Simulation summary

We ran PBEsol on ordered Ba$_{0.5}$Sr$_{0.5}$P$_{2}$O$_{6}$ (#10) (+1.5% shear, axes [100] and [010]) and found that its strain energy is 0.882 meV atom⁻¹ and its shear stress is 1.830 GPa.
When a sheet of NbSI2 is calculated with LDA, the VBM depth below vacuum is 5.43 eV.
When L12-ordered Fe<sub>3</sub>Pt is calculated with PBE (remark: doubtful: it includes the strain energy of another functional's geometry), the E<sub>f</sub> is -0.04 eV per atom.
We ran CHGNet 0.3.0 (machine-learned potential) on Ti<sub>5</sub>VO<sub>10</sub> (Amm2) (under biaxial strain of +3% in the (001) plane) and found that its strain energy is 9.843 meV atom⁻¹ and its mean in-plane normal stress in the tension-positive convention is 4.814 GPa.
When VMoN<sub>2</sub> (P3m1) is calculated with SevenNet-l3i5 (machine-learned potential), the E<sub>f</sub> is -0.76 eV per atom.
We ran SevenNet-0 (machine-learned potential) on LuYO<sub>3</sub> (P3m1) and found that its elastic stiffness coefficient c<sub>44</sub> is 73.58 GPa, its Poisson's ratio (Voigt–Reuss–Hill average) is 0.392, its longitudinal wave speed c<sub>L</sub> in a polycrystal is 5.067 km s⁻¹, its polycrystalline transverse sound velocity is 2.139 km s⁻¹ and its Debye temperature Θ<sub>D</sub> from the average sound velocity is 303.7 K.
When Zr<sub>3</sub>C<sub>2</sub>N (P-31m) is calculated with r2SCAN+D3(BJ)-ATM (remark: doubtful: it includes the strain energy of another functional's geometry), the relative energy E<sub>rel</sub> (reference: P6322 ordering) is 4.692 meV atom⁻¹.
We ran PBE on AgPb<sub>3</sub> (I4/mmm) (under biaxial strain of +1.5% in the (100) plane) and found that its electronic density of states near the Fermi level (within about 0.2 eV) is 0.412 states/eV per atom, its ⟨v<sub>F</sub>⟩ is 9.903 10⁵ m/s, its strain energy is 0.247 meV atom⁻¹ and its mean in-plane normal stress in the tension-positive convention is 0.254 GPa.
We ran MACE-MPA-0 (machine-learned potential) on Ba<sub>2</sub>ZrTaO<sub>6</sub> (P4/mmm) and found that its minimum optical phonon frequency ω<sub>min</sub> at the Γ point (imaginary modes negative) is 76.75 cm⁻¹.
We ran PW91 on NiCoAl (F-43m) (under biaxial strain of -2.25% in the (001) plane) and found that its magnetic moment is 0.37 μB per atom.
We ran rigid-ion Morse (force field) on BaSrZr2O6 (P4/mmm) (+1.6% uniaxial strain along [001]) and found that its V/N is 14.7 Å3/atom.
We ran vdW-DF-cx on SnGe5N8 (F-43m) (remark: doubtful: it includes the strain energy of another functional's geometry) and found that its E<sub>f</sub> is -0.19 eV per atom.
We ran PBEsol on TaMo<sub>2</sub>CN<sub>2</sub> (P-6m2) (in the unit cell of TaNb<sub>2</sub>CN<sub>2</sub>) and found that its ρλ along the c-axis is 14.73 10⁻¹⁶ Ω m².
When chalcopyrite CuGaTe2 (I-42d) is calculated with vdW-DF-C09, the theoretical minimum direct band gap is 0.292 eV. Experiment gives it a band gap of 1.24 eV (chalcopyrite, direct).
When an atomically thin sheet of WMoSe<sub>3</sub>Te (+0.75% uniaxial strain along the shortest lattice vector) is calculated with PBEsol, the lateral strain ε<sub>lat</sub> (in-plane) is -0.142 %.
We ran LDA on a sheet of GeSb2Se4 (+1% uniaxial strain in its plane, at right angles to a shortest lattice vector) and found that its strain energy is 0.608 meV atom⁻¹ and its uniaxial stress as force per unit width (positive for tension) is 0.961 N/m.
We ran HSE06@PBE on InTe (R3m) and found that its theoretical energy band gap is 0.85 eV. Measurements on InTe (tetragonal TlSe-type, I4/mcm) find a band gap of 0.4 eV (77 K, scanning tunnelling spectroscopy).
We ran LDA on 1T-TaS<sub>2</sub> (under 8 GPa) and found that its theoretical energy band gap is 0.00 eV.
We ran BLYP on Si2GeO6 (C222) (remark: doubtful) and found that its m<sub>h</sub>* (harmonic average over directions) is 3.040 m_e.
We ran PBEsol on cubic LaAlO<sub>3</sub> (Pm-3m) (ε<sub>biax</sub> = +1% in the (001) plane, all other strains zero) and found that its theoretical energy band gap is 3.33 eV. When unstrained LaAlO3 (perovskite, R-3c) is measured, the band gap is 5.6 eV.
We ran RPBE on Si<sub>2</sub>GeSn (P3m1) (under biaxial strain of +2.4% in the (11-20) plane) and found that its electronic density of states near the Fermi level (within about 0.2 eV) is 0.200 states/eV per atom.
When ZnCd<sub>3</sub>Se<sub>2</sub>Te<sub>2</sub> (P3m1) is calculated with AM05, the V/N is 30.3 Å3/atom.
We ran PET-OMat-S (machine-learned potential) on Cu<sub>3</sub>TaAs<sub>2</sub>I<sub>2</sub> (Cc) and found that its E<sub>f</sub> is -0.08 eV per atom.
When Na<sub>2</sub>H<sub>3</sub>CO<sub>4</sub>F (P2<sub>1</sub>/m) (under biaxial strain of -1% in the (010) plane) is calculated with HSE06@PBE, the theoretical energy band gap is 7.20 eV.
We ran MACE-MPA-0 (machine-learned potential) on NbP (P6<sub>3</sub>/mmc) (initialized in the wurtzite phase) and found that its V/N is 19.5 Å3/atom.
When MgPbB4C4 (P2/m) is calculated with SevenNet-0 (machine-learned potential), the Voigt–Reuss–Hill shear modulus is 47.74 GPa, the aggregate Young's modulus Y (VRH) is 128.7 GPa, the Poisson's ratio (Voigt–Reuss–Hill average) is 0.348, the longitudinal wave speed c<sub>L</sub> in a polycrystal is 6.663 km s⁻¹, the polycrystalline transverse sound velocity is 3.214 km s⁻¹ and the Debye temperature Θ<sub>D</sub> from the average sound velocity is 475.1 K.
When HfCoNiSi2 (I-4m2) is calculated with PBEsol, the V/N is 13.2 Å3/atom.
When Y<sub>2</sub>MnCoPb<sub>2</sub> (P-4m2) is calculated with MACE-MPA-0 (machine-learned potential), the V/N is 23.8 Å3/atom.
We ran LDA on TiGe (Fm-3m) and found that its B<sub>0</sub> is 130 GPa.
When Nb<sub>2</sub>S<sub>2</sub>TeSe (R3m) (under biaxial strain of +0.75% in the (0001) plane) is calculated with LDA (remark: doubtful: it includes the strain energy of another functional's geometry), the strain energy is 2.706 meV atom⁻¹.
We ran MACE-MPA-0 (machine-learned potential) on PdNi (C2/m) and found that its B<sub>0</sub> is 171 GPa.
We ran PBE+D3(BJ) on SnCuO<sub>2</sub> (P4mm) (remark: doubtful: it relaxed to a cell whose proportions differ from the given one's by over 8%; without LO-TO splitting) and found that its highest-frequency Γ mode without LO–TO splitting is 529 cm⁻¹.